Simulation summary

## ZrHfCSi in P4/mmm
PBEsol results
lattice constant a: 3.529 Å
lattice constant c: 5.024 Å
density: 8.221 g/cm³
mean distance to the nearest neighbour: 2.496 Å

## beryllium telluride in F-43m
PET-OMAD-S (machine-learned potential) results
shear modulus (Hill average): 38.49 GPa
Young's modulus (Hill average): 94.63 GPa
elastic constant C11: 94.38 GPa
elastic constant C12: 40.22 GPa
elastic constant C44: 48.72 GPa
Poisson's ratio (Hill average): 0.229
experiment: BeTe (F-43m): C11 89 GPa (film, Raman frequencies of folded acoustic phonons)